{"formula": "C14 Laves phase NbFe2", "sg": "P63/mmc", "xc": "DFT-r2SCAN", "electronic density of states near the Fermi level (within about 0.4 eV) [states/eV per atom]": 0.960, "spin polarization near the Fermi level [%]": 24.42, "maximum atom-resolved spin moment [μB]": 2.453}
{"formula": "tetragonal ordered Al0.5Sc0.5N", "sg": "P4/mmm", "xc": "RPBE", "computed bandgap [eV]": 0.81}
{"formula": "trigonal ordered AlTe0.5Se0.25S0.25", "sg": "P3m1", "case": "under 8 GPa", "xc": "PBE+D3(BJ)", "volume [Å³/atom]": 22.6}
{"formula": "HfZrSe2Te2", "case": "sheet", "xc": "DFT-r2SCAN", "CBM depth below vacuum [eV]": 4.87}
{"formula": "AlB2-type TaB2", "sg": "P6/mmm", "case": "+1.5% biaxial strain in the (0001) plane", "xc": "DFT-PBE", "length of lattice vector a [Å]": 3.144, "c [Å]": 3.282, "density [g/cc]": 11.97, "mean nearest-neighbor separation [Å]": 2.026, "smallest first-neighbour distance of tantalum [Å]": 2.447, "d_max from Ta to its first coordination shell [Å]": 2.447, "experiment": "unstrained TaB2 (AlB2 type, P6/mmm): a = 3.098, c = 3.241 Å; unstrained TaB2 (P6/mmm): density 12.54 g/cm³"}
{"formula": "PdMn", "sg": "P4/mmm", "xc": "revPBE", "remark": "not the ground state", "net magnetic moment μ [Bohr magnetons per atom]": 2.20}
{"formula": "Lu2TaNbO8", "sg": "P2", "case": "+2.4% biaxial strain in the (010) plane", "xc": "MACE-MPA-0 (machine-learned potential)", "volume [Å³/atom]": 12.3}
{"formula": "orthorhombic InVO4 (indium vanadate)", "sg": "Cmmm", "xc": "DFT-PBEsol", "computed minimum vertical band gap [eV]": 0.552}
{"formula": "trigonal CaFe2PAs", "sg": "P3m1", "case": "under 4 GPa", "xc": "DFT-r2SCAN", "electronic density of states near the Fermi level (within about 0.2 eV) [states/eV per atom]": 0.620, "spin polarization near the Fermi level [%]": -13.76, "maximum atom-resolved spin moment [μB]": 2.440}
{"formula": "NaSbSe2", "sg": "R-3m", "xc": "DFT (LDA)", "volume [Å³/atom]": 24.6}
{"formula": "Mn2IrCu", "sg": "Pmmm", "xc": "DFT-PBE", "net magnetic moment μ [Bohr magnetons per atom]": 0.00}
{"formula": "VSnS4", "sg": "Cmmm", "xc": "PW91", "net magnetic moment μ [Bohr magnetons per atom]": 0.18}
{"formula": "orthorhombic WGe2SiO8", "sg": "Immm", "xc": "PET-MAD-S 1.6 (machine-learned potential)", "volume [Å³/atom]": 9.5}
{"formula": "Y2ScInN4", "sg": "Cm", "case": "+2% biaxial strain in the (001) plane", "xc": "DFT-PBE", "computed minimum vertical band gap [eV]": 1.399}
{"formula": "hexagonal Ca3SeTe2", "sg": "P-6m2", "xc": "PBEsol+D3(BJ)", "directional harmonic mean hole mass ⟨1/m_h*⟩⁻¹ [m0]": 0.411}
{"formula": "rocksalt barium telluride", "xc": "GLLB-SC", "computed minimum vertical band gap [eV]": 3.466}
{"formula": "BaAl2B2O7", "sg": "R32", "case": "+3% biaxial strain in the (0001) plane, other dimensions held", "xc": "revPBE+D3", "computed minimum vertical band gap [eV]": 4.803, "experiment": "unstrained BaAl2B2O7 (R32): optical gap 6.19 eV"}
{"formula": "monoclinic KSbSe2", "sg": "P2/c", "case": "(100) plane strained biaxially by -4.5%, remaining dimensions unchanged", "xc": "DFT-PBE", "remark": "without LO-TO splitting", "maximum zone-center phonon frequency (no LO-TO splitting) [cm-1]": 211}
{"formula": "wurtzite gallium nitride", "case": "(11-20) in-plane biaxial strain of +3%", "xc": "LAK", "frequency of the lowest Γ-point optical mode (negative values denote imaginary frequencies) [cm-1]": 183.6}
{"formula": "tetragonal NbVN2", "sg": "P4/mmm", "xc": "AM05", "remark": "doubtful", "net magnetic moment μ [Bohr magnetons per atom]": 0.13}
{"formula": "monoclinic HfWTi2O8", "sg": "Cm", "case": "+3% uniaxial deformation along [010]", "xc": "DFT-PBEsol", "electronic density of states near the Fermi level (within about 0.4 eV) [states/eV per atom]": 0.318, "energy relative to the unstrained structure [meV atom⁻¹]": 10.13, "uniaxial stress (+ tensile, − compressive) [GPa]": 8.881}
{"formula": "tetragonal W2ZrSi2", "sg": "I4/mmm", "xc": "SevenNet-l3i5 (machine-learned potential)", "remark": "without LO-TO splitting", "maximum zone-center phonon frequency (no LO-TO splitting) [cm-1]": 467}
{"formula": "Hf3Ti2Ge3", "sg": "P63/mcm", "xc": "DFT-PBEsol", "length of lattice vector a [Å]": 7.753, "c [Å]": 5.284, "density [g/cc]": 10.25, "mean nearest-neighbor separation [Å]": 2.682}
{"formula": "orthorhombic ordered Sn0.5Ge0.25Si0.25O2", "sg": "Cmmm", "xc": "HSE06@PBE", "computed bandgap [eV]": 3.28}
{"formula": "B2 NiTi", "sg": "Pm-3m", "xc": "PET-OMAD-S (machine-learned potential)", "volume [Å³/atom]": 13.1, "experiment": "NiTi (P21/m): volume 13.64 Å³/atom (diffraction)"}
{"formula": "ZrHf2Si2Ge", "sg": "Cmmm", "case": "at 15 GPa", "xc": "DFT-PBE", "volume [Å³/atom]": 16.4}
{"formula": "Sr2HfZrO6", "sg": "Amm2", "xc": "DFT-PBEsol", "volume [Å³/atom]": 13.9}
{"formula": "monoclinic ordered Sc0.5In0.25Ga0.125Al0.125N", "sg": "Cm", "case": "+4.5% uniaxial deformation along [010]", "xc": "DFT-PBEsol", "length of lattice vector a [Å]": 20.25, "b [Å]": 3.295, "c [Å]": 5.414, "density [g/cc]": 5.694, "mean nearest-neighbor separation [Å]": 2.132, "smallest first-neighbour distance of nitrogen [Å]": 2.043}
{"formula": "tetragonal InH2F", "sg": "P4/mmm", "xc": "PBE+D3", "electronic density of states near the Fermi level (within about 0.2 eV) [states/eV per atom]": 0.067}
{"formula": "hexagonal TaCrN2", "sg": "P-6", "xc": "LAK", "net magnetic moment μ [Bohr magnetons per atom]": 0.40}
{"formula": "ZnTe", "sg": "F-43m", "case": "+1.6% biaxial strain in the (001) plane, other dimensions held", "xc": "DFT-HSE06", "computed minimum vertical band gap [eV]": 1.761, "experiment": "unstrained ZnTe (F-43m): band gap 2.26 eV"}
{"formula": "trigonal AgIn", "sg": "P3m1", "xc": "SCAN", "electronic density of states near the Fermi level (within about 0.2 eV) [states/eV per atom]": 0.305, "average electron speed at the Fermi level [10⁵ m/s]": 10.60}